DFT results

rhombohedral AgCoO2 (R-3m), on the lattice of NaCoO2
functional: PBE
theoretical energy gap: 0.3 eV

tetragonal InTe, at 2 GPa
functional: PBE
relative volume variation: -8.098 %

TaVNb2O10 (Cm), at 5 GPa
functional: rSCAN
remark: doubtful: the cells may differ in a second way, such as a distortion that only some of them made, so their differences needn't come from the stated change
theoretical energy gap: 1.6 eV

orthorhombic ordered Ge0.5Si0.5O2 (Cmmm), +1% uniaxial strain along [100]
functional: LDA
cell volume per atom: 8 Å³ per atom

W3MoS8 (Imm2), +1.6% biaxial strain in the (010) plane, other dimensions held
functional: PBE+D3(BJ)
nearest-neighbor distance averaged over all atoms: 2.415 Å
minimum distance from S to its nearest neighbors: 2.409 Å
longest S–neighbour distance in the first coordination sphere: 2.420 Å

monoclinic TaWMoAsP2 (Cm)
functional: SCAN
remark: doubtful: it includes the strain energy of another functional's geometry
E_form: -0.5 eV per atom

rhombohedral LaBiAl2O6 (R32), +2% biaxial strain in the (0001) plane
functional: r²SCAN+D3(BJ)-ATM
elastic strain energy: 12.04 meV atom⁻¹
average in-plane stress (tensile positive): 8.685 GPa

AlN (P63/mmc), +1.5% uniaxial strain along [11-20], other dimensions held
functional: MEAM (force field)
remark: without LO-TO splitting
top zone-centre optical mode: 705 cm^-1
measured: AlN (F-43m): highest zone-centre phonon 646 cm⁻¹ (film, infrared spectroscopic ellipsometry)